Crystal  Symmetry  System  experimental value  Theory  Remark  Result
fluorite CdF2  Fm-3m  -  smallest direct gap 8.7 eV  HSE06@PBE  -  computed smallest direct gap 5.625 eV
Hf2TiTaN4  I-4m2  -  -  PET-MAD-S 1.6 (machine-learned potential)  -  lowest optical phonon at the zone centre (negative if imaginary) -73.87 cm⁻¹
hexagonal WC  P-6m2  -2.4% uniaxial strain along [0001]  -  PBEsol  -  resistivity times mean free path, ρλ (in the basal plane) 19.32 10⁻¹⁶ Ω m²; resistivity times mean free path, ρλ (along c) 31.50 10⁻¹⁶ Ω m²; energy relative to the unstrained cell 17.88 meV/atom; uniaxial stress, positive in tension -23.39 GPa
defect chalcopyrite HgAl2Te4  -  -  -  PBE  -  volume 33.7 Å³/atom
GaAlN2  R3m  uniaxial strain ε = +1% along [1-100]  -  PBEsol  -  mean transverse strain -0.245 %
TiNbC2  P4/mmm  -  -  PBEsol  without LO-TO splitting  highest zone-center phonon 622 cm-1
fcc Ca  -  under 1 GPa pressure  Ca (Fm-3m) at ambient pressure: a = 5.59 Å; Ca (fcc, Fm-3m) at ambient pressure: density 1.6 g/cm³  PBEsol  -  lattice constant a 5.362 Å; density 1.727 g/cm³; mean distance to the nearest neighbour 3.791 Å; shortest distance from Ca to its first shell of neighbours 3.791 Å; longest distance from Ca to its first shell of neighbours 3.791 Å; change in volume -5.000 %
TaIrCo2  P4/mmm  -  -  SevenNet-l3i5 (machine-learned potential)  -  elastic constant C44 89.12 GPa; Poisson's ratio (Hill average) 0.368; longitudinal speed of sound in a polycrystal 4.641 km/s; transverse speed of sound in a polycrystal 2.118 km/s; elastic Debye temperature 300.3 K
cubic ZrC  -  under 16 GPa pressure  ZrC (Fm-3m) at ambient pressure: volume 12.98 Å³/atom (298 K, diffraction)  PET-OMAD-S (machine-learned potential)  -  volume 11.9 Å³/atom
Y2C  R-3m  (0001) in-plane biaxial strain of -2%  unstrained Y2C (anti-CdCl2 type, R-3m): a = 3.617, c = 17.96 Å  PBEsol  -  lattice constant a 3.491 Å; lattice constant c 18.42 Å; density 4.865 g/cm³; mean distance to the nearest neighbour 2.426 Å; shortest distance from Y to its first shell of neighbours 2.426 Å; longest distance from Y to its first shell of neighbours 2.426 Å
CaSi2  I41/amd  -  -  PBEsol  -  resistivity times mean free path, ρλ (along c) 30.66 10⁻¹⁶ Ω m²; energy relative to the R-3m structure -7.93 meV/atom
Ta2Si  I4/mcm  (110) in-plane biaxial strain of +1%  -  PBEsol  -  volume 16.0 Å³/atom
InAl2As3  P3m1  -  -  PBEsol  -  elastic Debye temperature 317.7 K
3C-Ag  -  (001) in-plane biaxial strain of +1.5%  -  PBEsol  -  resistivity times mean free path, ρλ (in the basal plane) 8.338 10⁻¹⁶ Ω m²; resistivity times mean free path, ρλ (along c) 8.445 10⁻¹⁶ Ω m²
GaAlAs2  R-3m  -  -  LDA  -  formation energy -0.15 eV/atom
TiIr3  I4/mmm  -  TiIr3 (Pm-3m): volume 14.21 Å³/atom (diffraction)  PBEsol  -  volume 14.2 Å³/atom
VZrCSi  P4/mmm  with the lattice vectors of HfZrCSi  -  PBEsol  -  mean distance to the nearest neighbour 2.496 Å; mean distance from the V site to its 6 nearest neighbours 2.501 Å
TiRhAl2  P4/mmm  -  -  MACE-MPA-0 (machine-learned potential)  without LO-TO splitting  highest zone-center phonon 336 cm-1
RuAu  P-6m2  -  -  PBEsol  -  resistivity times mean free path, ρλ (mean over directions) 5.454 10⁻¹⁶ Ω m²; resistivity times mean free path, ρλ (in the basal plane) 6.207 10⁻¹⁶ Ω m²; resistivity times mean free path, ρλ (along c) 4.390 10⁻¹⁶ Ω m²; Poisson's ratio (Hill average) 0.381; longitudinal speed of sound in a polycrystal 4.501 km/s; transverse speed of sound in a polycrystal 1.976 km/s
RuO2  P42/mnm  (001) in-plane biaxial strain of +1.5%  unstrained RuO2 (P42/mnm): volume 10.45 Å³/atom (diffraction)  PBEsol  -  volume 10.5 Å³/atom
LaAgSb2  P4/nmm  under 2 GPa pressure  LaAgSb2 (tetragonal ZrCuSiAs-type, P4/nmm): bulk modulus 67.5 GPa (powder, 300 K, synchrotron XRD under pressure)  PBEsol  -  bulk modulus 79 GPa
cubic LaH2  -  under 10 GPa pressure  LaH2 (Fm-3m) at ambient pressure: resistivity 30 μΩ cm (295 K)  PBEsol  -  resistivity at 300 K 14.6 μΩ cm
tetragonal PbTiO3  P4mm  (001) in-plane biaxial strain of -2%  -  HSE06  -  computed smallest direct gap 3.881 eV
CsCl-type ScCd  -  -  a = 3.513 Å (CsCl type, 298 K)  PBEsol  -  density 6.158 g/cm³; mean distance to the nearest neighbour 3.021 Å; lattice constant a 3.488 Å; mean distance from the Cd site to its 8 nearest neighbours 3.021 Å
YIn2Cu3O6  C2/m  -  -  LDA  -  electron effective mass 0.62 m_e
α-Sn  Fd-3m  +3% biaxial strain in the (001) plane  unstrained Sn (diamond cubic (alpha), Fd-3m): bulk modulus 43 GPa  PBEsol  -  bulk modulus 37 GPa
body-centered cubic Ta  -  (001) in-plane biaxial strain of -0.5%  unstrained Ta (Im-3m): volume 18.01 Å³/atom (diffraction)  r2SCAN  -  volume 18.0 Å³/atom
Ca3SiN  Pm-3m  -  -  SevenNet-l3i5 (machine-learned potential)  -  volume 22.3 Å³/atom
D022 TiAl3  I4/mmm  under 3 GPa pressure  TiAl3 (I4/mmm): resistivity 20 μΩ cm (film, approximate value)  r2SCAN  -  resistivity at 300 K 8.8 μΩ cm
L10 NiCu  P4/mmm  -  -  r2SCAN  -  volume 10.9 Å³/atom
Zn4S3O  P-43m  -  -  LDA  -  volume 16.7 Å³/atom
CrB-type ScSi  -  -  -  LDA  -  density of states within about 0.2 eV of the Fermi level 0.531 states/eV per atom; mean Fermi velocity 4.204 10⁵ m/s